Calculated properties

Sc6Al2CN (Fm-3m) was studied in MS1, where its formation enthalpy equals -0.88 eV per atom.
Within r2SCAN, InLi<sub>2</sub>RbBr<sub>4</sub>Cl<sub>2</sub> (P-1, triclinic) is found to have a low-frequency dielectric constant of 7.1.
Within AM05, Cd<sub>2</sub>Au<sub>4</sub>YLa<sub>5</sub> (I4mm, tetragonal) (on the lattice of La5YAu4Zn2) is found to have an electronic DOS in a window of about ±0.4 eV centered on the Fermi energy of 0.923 states/eV per atom.
Within r2SCAN, Zn<sub>3</sub>Mg<sub>3</sub>S<sub>2</sub>Te<sub>4</sub> (P3m1, trigonal) is found to have a mean atomic volume of 27.6 Å^3/atom.
SrHfO3 (Cmcm) (+1.5% biaxial strain in the (010) plane) was studied in r2SCAN, where its calculated min. direct gap equals 4.492 eV. Experiment gives SrHfO3 (Pnma) a band gap of 6.1 eV (film, spectroscopic ellipsometry).
Rb<sub>3</sub>KSeTe (R3m, rhombohedral) was studied in RPA@r²SCAN, where its mixing energy relative to Rb<sub>4</sub>SeTe and K<sub>4</sub>SeTe in the R-3m structure equals 11.34 meV/atom.
Sn<sub>2</sub>Pd (Fm-3m, cubic) (+3% uniaxial strain along [001], other dimensions held) was studied in PBEsol, where its wavenumber of the lowest-lying optical phonon at the Brillouin zone centre (negative if imaginary) equals 113.8 cm⁻¹.
GaNiY (P-6m2, hexagonal) was studied in PBEsol, where its wavenumber of the lowest-lying optical phonon at the Brillouin zone centre (negative if imaginary) equals 140.6 cm⁻¹.
CdGdPtGe2 (F222) was studied in PBEsol+SOC, where its net magnetic moment μ equals 1.38 Bohr magnetons per atom.
Ga<sub>2</sub>S<sub>2</sub>Se (Imm2, orthorhombic) was studied in r2SCAN, where its mean atomic volume equals 22.9 Å^3/atom.
SrAs<sub>2</sub>Se<sub>4</sub> (P1, triclinic) was studied in DD-RSH-CAM, where its calculated E<sub>g</sub> equals 1.85 eV.
Within mBEEF, Be<sub>2</sub>LiKAs<sub>2</sub> (P-3m1, trigonal) is found to have a hole eff. mass (directional harmonic avg.) of 0.380 mₑ.